Formula	Symmetry	System	Functional	Result	experimental value
ordered Mg0.5Zn0.5O(001)	I4_1/amd	thickness t = 6.5 Å	HSE06@PBE	calculated smallest direct gap 4.093 eV	Mg0.5Zn0.5O (alloy, P63mc): band gap = 4.5 eV (film)
GaAlPSb(11-20)	P3m1	thickness t = 8.2 Å	PBE	calculated band gap 1.3 eV	-